PBEsol gives AgZn2GaSe4 in I-42m, No. 121 (ε = +2.4% along [110], all other strain components zero) an energy relative to the unstrained cell of 4.148 meV/atom and a uniaxial stress, positive in tension of 2.338 GPa. HISS predicts that ZnCdGa4O8 in C2/m, No. 12 has a volume of 10.6 Å³/atom. MACE-MPA-0 (machine-learned potential) predicts that HfCoZn in Cmcm, No. 63 has a shear modulus (Hill average) of 71.38 GPa, a Young's modulus (Hill average) of 185.4 GPa, a Poisson's ratio (Hill average) of 0.299, a longitudinal speed of sound in a polycrystal of 4.733 km/s, a transverse speed of sound in a polycrystal of 2.536 km/s and an elastic Debye temperature of 341.1 K. r²SCAN+D3(BJ) predicts that SrGaTaSe5 in C2/c, No. 15 has a volume of 26.3 Å³/atom. HSE06 predicts that Na2CsNbO4 in I-42m, No. 121 (ε_biax = -2% in the (001) plane) (remark: without LO-TO splitting) has a highest zone-center phonon of 836 cm-1. r²SCAN predicts that La3AlO in P4/mmm has a density of states within about 0.2 eV of the Fermi level of 0.880 states/eV per atom, a Drude plasma energy (mean over directions) of 4.071 eV, a Drude plasma energy (in the basal plane) of 4.365 eV, a Drude plasma energy (along c) of 3.407 eV, a resistivity times mean free path, ρλ (mean over directions) of 14.23 10⁻¹⁶ Ω m² and a resistivity times mean free path, ρλ (in the basal plane) of 12.50 10⁻¹⁶ Ω m². r²SCAN gives Mo6GaGe in Pm-3, No. 200 a calculated band gap of 0.00 eV. MACE-MPA-0 (machine-learned potential) predicts that RbBaBi in P63/mmc, No. 194 has a lowest optical phonon at the zone centre (negative if imaginary) of 46.49 cm⁻¹. vdW-DF-cx predicts that rock salt PbSe (+1% (110) biaxial strain, out-of-plane dimension fixed) has a lowest optical phonon at the zone centre (negative if imaginary) of 51.07 cm⁻¹. PET-OMAD-S+D3(BJ) (machine-learned potential) gives SiBiSe3 in P-31m, No. 162 a volume of 24.8 Å³/atom. Stillinger-Weber (force field) predicts that ordered ZnSe0.375Te0.625 in P3m1, No. 156 has a volume of 26.3 Å³/atom. optB86b-vdW gives MnNi5 in Cmmm, No. 65 (remark: doubtful: it includes the strain energy of another functional's geometry) a formation energy of -0.06 eV/atom. r²SCAN+SOC gives Ti4HfC4 in I4/m, No. 87 a density of states within about 0.2 eV of the Fermi level of 0.267 states/eV per atom. HSE06 gives SrCu2 in P6/mmm, No. 191 (using the SrZn2 cell parameters) a lowest optical phonon at the zone centre (negative if imaginary) of 98.64 cm⁻¹. DD-PBE0 predicts that Ba3GeO5 in P-43m, No. 215 has a calculated smallest direct gap of 4.921 eV. AM05 predicts that Y2C in P63/mmc, No. 194 (remark: doubtful: it includes the strain energy of another functional's geometry) has an energy relative to the R-3m structure of 41.01 meV/atom. PBE0 predicts that AlIn3NP3 in Cm (+1.2% shear strain between [100] and [010]) has a calculated smallest direct gap of 1.105 eV, an energy relative to the unstrained cell of 0.320 meV/atom and a shear stress of 0.404 GPa. MACE-MPA-0 (machine-learned potential) predicts that Ba3Ca3Bi2SbH3 in R32, No. 155 (at a pressure of 2 GPa) has a lowest optical phonon at the zone centre (negative if imaginary) of 34.84 cm⁻¹. PBEsol gives FeSi-type RuSi in P213 (remark: without LO-TO splitting) a highest zone-center phonon of 447 cm-1. LDA predicts that LaPt2Au in P4/mmm has a volume of 18.5 Å³/atom. PBEsol predicts that BaAgSb in P-6m2, No. 187 has a volume of 30.6 Å³/atom. In the lab, BaAgSb (P63/mmc) shows a volume of 30.99 Å³/atom (diffraction). LDA predicts that Rh3P3I4Cl2 in Cm has a formation energy of -0.68 eV/atom. TASK predicts that Sr2AuO2Cl in R-3m, No. 166 (remark: doubtful) has a hole mass (harmonic mean over directions) of 6.837 m_e. PBEsol predicts that Mg4SSe2Te in Pmm2, No. 25 has a formation energy of -1.15 eV/atom.